With rev-vdW-DF2, we obtain for cubic FH3Na4 (Pm-3m) (+1% uniaxial strain along [110]) a calculated lowest direct band-gap energy E_dir of 4.816 eV.
Calculations on monoclinic Cd2SeTe (Cm) (+3% uniaxial strain along [010]) with HSE06@PBE yield a calculated lowest direct band-gap energy E_dir of 1.118 eV.
Calculations on hexagonal MoS4W (P-6m2) with HSE06@PBE yield a calculated lowest direct band-gap energy E_dir of 1.933 eV. In experiments on MoS4W (alloy, P63/mmc), the smallest direct gap is 1.92 eV (80 K, reflectance).
Calculations on CuPt-ordered GaInP2 (R3m) (at 3 GPa) with HSE06@PBE yield a calculated lowest direct band-gap energy E_dir of 1.687 eV. In the lab, Ga0.5In0.5P (CuPt-ordered, R3m) at ambient pressure shows a band gap of 1.85 eV (298 K, ordered alloy, smallest gap observed).
With LDA, we obtain for hexagonal CdS (P63/mmc) (at 3 GPa) a calculated lowest direct band-gap energy E_dir of 0.422 eV. As measured, CdS (P63mc) at ambient pressure has a band gap of 2.4 eV (295 K).
With r2SCAN, we obtain for monoclinic InSe a calculated lowest direct band-gap energy E_dir of 1.392 eV. Experiment gives InSe (layered) a smallest direct gap of 1.42 eV (optical).
With PBEsol, we obtain for orthorhombic Cs2Pd3Se4 (Fddd) a calculated lowest direct band-gap energy E_dir of 1.170 eV.
Calculations on monoclinic Au2In2O3Se3 (C2) with HSE06@PBE yield a calculated lowest direct band-gap energy E_dir of 1.157 eV.